Computed values

We ran PBEsol on CaInVF6 in P312 and found that its unit-cell edge length a is 5.663 Å and its lattice parameter c is 5.655 Å.
When In at the Sn position (site 1 of 2) in Cd1 O2 Sn1 in P2<sub>1</sub>/m (site fraction 1/8) is calculated with r2SCAN+D3(BJ), the unit-cell edge length a is 6.052 Å, the b-axis lattice constant is 5.641 Å, the lattice parameter c is 7.714 Å, the average distance from the dopant site to its 4 nearest neighbors is 2.197 Å and the change in average atomic volume is 0.247 %.
When a thin (11-20)-oriented layer of Ag1 As2 Au1 Ca2 (ca. 9 Å thick) is calculated with PBEsol, the unit-cell edge length a is 7.621 Å, the b-axis lattice constant is 7.768 Å, the average nearest-neighbor distance is 2.644 Å and the thickness d from the bottommost to the topmost atom is 7.024 Å.
We ran r2SCAN+rVV10 on Mo2SSe2Te in R3m and found that its unit-cell edge length a is 3.329 Å and its lattice parameter c is 39.39 Å.
When Hf1 N6 Nb3 V2 in P3m1 is calculated with r2SCAN, the unit-cell edge length a is 2.937 Å and the lattice parameter c is 16.27 Å.
When Sn1 Ti1 Zr1 in I4/mmm is calculated with r2SCAN, the unit-cell edge length a is 4.041 Å, the lattice parameter c is 15.53 Å, the theoretical density is 6.751 g/cm³, the average nearest-neighbor distance is 2.893 Å and the smallest interatomic separation is 2.858 Å.
When Bi1 Ga5 Sr5 in P-6m2 is calculated with r2SCAN, the unit-cell edge length a is 5.798 Å and the lattice parameter c is 10.55 Å.
When Li1 O6 Ru1 Sr2 in Fm-3m is calculated with r2SCAN, the unit-cell edge length a is 7.794 Å.
When Ca substituting for Fe (site 1 of 2) in Fe3O4 in Amm2 (1 in 18) is calculated with r2SCAN, the unit-cell edge length a is 9.815 Å, the b-axis lattice constant is 2.836 Å, the lattice parameter c is 9.824 Å, the average distance from the dopant site to its 6 nearest neighbors is 2.280 Å and the change in average atomic volume is 1.643 %.
When Ga4 Pd2 Sc3 in P-6 is calculated with r2SCAN (remark: doubtful), the unit-cell edge length a is 7.164 Å and the lattice parameter c is 3.510 Å.
We ran r2SCAN on Ni6 Sb1 Zr1 in P4/mmm and found that its unit-cell edge length a is 3.719 Å, its lattice parameter c is 7.350 Å, its theoretical density is 9.234 g/cm³, its average nearest-neighbor distance is 2.609 Å and its average distance from Zr to its 12 nearest neighbors is 2.626 Å.
We ran r2SCAN on In6TeO12 in R-3 and found that its unit-cell edge length a is 9.489 Å and its lattice parameter c is 9.033 Å. In the lab, it shows a = 9.441, c = 8.994 Å (powder, cell quoted from ICSD 245526).
When tungsten monohydride in P-3m1 is calculated with r2SCAN, the unit-cell edge length a is 2.928 Å and the lattice parameter c is 4.729 Å.
When S6 Sn2 Ta1 in C2/m is calculated with r2SCAN+D3(BJ), the unit-cell edge length a is 19.34 Å, the b-axis lattice constant is 3.550 Å, the lattice parameter c is 5.860 Å, the theoretical density is 5.042 g/cm³, the average nearest-neighbor distance is 2.500 Å and the β (conventional cell) is 90.80 °.
We ran r2SCAN+D3(BJ) on ZrTiS2Se2 in C2/m and found that its unit-cell edge length a is 6.238 Å, its b-axis lattice constant is 3.605 Å, its lattice parameter c is 11.81 Å, its theoretical density is 4.514 g/cm³, its average nearest-neighbor distance is 2.559 Å and its average distance from Zr to its 6 nearest neighbors is 2.654 Å.
We ran r2SCAN on Zr at the Hf position (next to 6 S) in a sheet of Hf2 S5 Se1 Sn1 (site fraction 1/6) and found that its unit-cell edge length a is 3.681 Å, its b-axis lattice constant is 19.23 Å, its thickness d from the bottommost to the topmost atom is 3.224 Å, its average distance from the dopant site to its 6 nearest neighbors is 2.577 Å and its per-atom area change ΔA/A<sub>0</sub> is 0.230 %.
We ran r2SCAN on ordered Sn<sub>0.4</sub>Ge<sub>0.2</sub>Si<sub>0.4</sub> in P1 and found that its unit-cell edge length a is 4.197 Å, its b-axis lattice constant is 5.951 Å and its lattice parameter c is 11.02 Å.
We ran HSE06 on Rb2MgZn2Se4 in C2/m and found that its unit-cell edge length a is 15.85 Å, its b-axis lattice constant is 4.032 Å, its lattice parameter c is 7.953 Å, its theoretical density is 4.404 g/cm³, its average nearest-neighbor distance is 2.715 Å and its β (conventional cell) is 107.8 °.
We ran r2SCAN on Bi1 Co1 La3 in I4/mcm and found that its unit-cell edge length a is 7.575 Å and its lattice parameter c is 10.56 Å.
We ran r2SCAN on Se at the N position in aluminium nitride (site fraction 1/24) and found that its unit-cell edge length a is 3.142 Å, its lattice parameter c is 5.062 Å, its average distance from the dopant site to its 4 nearest neighbors is 2.321 Å and its change in average atomic volume is 4.024 %.
We ran r2SCAN on Ag3 Ga1 Sr1 in I4mm and found that its unit-cell edge length a is 4.775 Å and its lattice parameter c is 9.950 Å.
We ran HSE06 on Mg at the Mn position in F6 Mn1 Sn1 in P-1 (site fraction 1/4) and found that its unit-cell edge length a is 5.569 Å, its b-axis lattice constant is 5.568 Å, its lattice parameter c is 5.677 Å, its average distance from the dopant site to its 6 nearest neighbors is 2.018 Å and its change in average atomic volume is -2.447 %.
We ran HSE06 on Al2 In1 N3 in Cc and found that its unit-cell edge length a is 5.580 Å, its b-axis lattice constant is 9.709 Å, its lattice parameter c is 5.549 Å, its theoretical density is 4.924 g/cm³, its average nearest-neighbor distance is 1.925 Å and its β (conventional cell) is 108.9 °.
We ran r2SCAN on Zr at the La position in Ag3 La1 Zn2 in P6<sub>3</sub>/mmc (site fraction 1/6) and found that its unit-cell edge length a is 4.554 Å, its lattice parameter c is 13.13 Å, its average distance from the dopant site to its 14 nearest neighbors is 3.139 Å and its change in average atomic volume is -3.011 %.